{"formula": "ZrTe₂ (zirconium ditelluride)", "case": "two-dimensional crystal", "xc": "HSE06@PBE", "computed smallest direct gap [eV]": 1.270}
{"formula": "GeO₂ (germanium dioxide)", "sg": "No. 141", "xc": "GGA-PBEsol", "energy relative to the P3221 structure [meV/atom]": -11.73}
{"formula": "ZrSnS4", "sg": "P2/m", "xc": "r2SCAN+rVV10", "remark": "doubtful: it includes the strain energy of another functional's geometry", "formation energy [eV/atom]": -1.16}
{"formula": "Sb₃B₅N₈", "sg": "No. 156", "xc": "r2SCAN+D3(BJ)", "density [g/cm³]": 4.715, "mean distance to the nearest neighbour [Å]": 1.773, "lattice constant a [Å]": 2.744, "lattice constant c [Å]": 28.70, "mean distance from the Sb site to its first shell of neighbours [Å]": 2.142}
{"formula": "Ni₂YLaSe₆", "sg": "No. 123", "xc": "GGA-PBE", "volume [Å³/atom]": 21.5}
{"formula": "Ga₆PN₅", "sg": "No. 157", "xc": "r²SCAN", "computed smallest direct gap [eV]": 1.771}
{"formula": "Sn₂SeTe₃", "sg": "No. 156", "xc": "GGA-PBE", "density of states within about 0.2 eV of the Fermi level [states/eV per atom]": 0.556}
{"formula": "SnSi₃CGe₃", "sg": "No. 160", "xc": "r²SCAN", "volume [Å³/atom]": 19.6}
{"formula": "B2 NiAl", "sg": "Pm-3m", "xc": "GGA-PBE", "density of states within about 0.2 eV of the Fermi level [states/eV per atom]": 0.421, "mean Fermi velocity [10⁵ m/s]": 7.128, "Drude plasma energy (mean over directions) [eV]": 7.114, "Drude plasma energy (in the basal plane) [eV]": 7.119, "Drude plasma energy (along c) [eV]": 7.104, "resistivity times mean free path, ρλ (mean over directions) [10⁻¹⁶ Ω m²]": 7.418}
{"formula": "Ga₂InP₂As", "sg": "No. 44", "case": "ε_[100] = +1.2%, uniaxial", "xc": "GGA-PBE", "computed band gap [eV]": 0.81}
{"formula": "B₂NAs", "sg": "No. 187", "xc": "rev-vdW-DF2", "volume [Å³/atom]": 13.4}
{"formula": "Ba₂YNbO₆ (BYNO)", "sg": "No. 225", "case": "+1% biaxial strain parallel to (111)", "xc": "GGA-PBEsol", "remark": "without LO-TO splitting", "highest zone-center phonon frequency [cm-1]": 795, "expt.": "unstrained Ba2YNbO6 (Fm-3m): highest zone-centre phonon = 806 cm⁻¹ (powder, Raman)"}
{"formula": "β-silicon nitride", "case": "uniaxial [1-100] strain of +3.6%, laterally clamped", "xc": "HSE06@PBE", "computed smallest direct gap [eV]": 5.798, "expt.": "unstrained Si3N4 (c (cubic), Fd-3m): band gap = 4.8 eV"}
{"formula": "In₂AsSb", "sg": "No. 156", "xc": "r²SCAN", "formation energy [eV/atom]": -0.28}
{"formula": "SnGeO₄", "sg": "No. 13", "case": "biaxially strained by +2% in the (001) plane, cell otherwise fixed", "xc": "HSE06@PBE", "computed band gap [eV]": 2.40}
{"formula": "ZnCdBr₂I₂", "sg": "No. 25", "xc": "PBE+D3(BJ)+SOC", "formation energy [eV/atom]": -0.97}
{"formula": "WTe₂ (tungsten ditelluride)", "case": "two-dimensional crystal, isotropic in-plane strain of -0.8%", "xc": "GGA-PBE", "electron affinity [eV]": 3.49}
{"formula": "V3Mn3Sn2", "sg": "Amm2", "case": "+1.6% biaxial strain in the (001) plane", "xc": "DFT-LDA", "remark": "doubtful", "density of states within about 0.2 eV of the Fermi level [states/eV per atom]": 0.934, "spin polarisation near the Fermi level [%]": 23.77, "largest spin moment on one atom [μB]": 1.893}
{"formula": "L12 Co₃Ta", "sg": "No. 221", "case": "external pressure of 4.5 GPa", "xc": "GGA-PBE", "computed band gap [eV]": 0.00}
{"formula": "HfSi2O6", "sg": "C222", "case": "+3% shear strain between [001] and [100]", "xc": "GGA-PBE", "remark": "doubtful", "hole mass (harmonic mean over directions) [m_e]": 2.857}
{"formula": "Nb₂MoN₃", "sg": "No. 12", "xc": "SevenNet-l3i5 (machine-learned potential)", "remark": "doubtful: it relaxed to a cell whose proportions differ from the given one's by over 8%", "volume [Å³/atom]": 10.9}
{"formula": "SnGe₂O₆", "sg": "No. 21", "xc": "PW91", "computed band gap [eV]": 2.60}
{"formula": "WS₂ (tungsten disulfide)", "case": "two-dimensional crystal", "xc": "WC", "ionization energy [eV]": 5.72}
{"formula": "GaBiO₃", "sg": "No. 12", "xc": "GGA-PBE", "mean electron effective mass [m_e]": 0.55}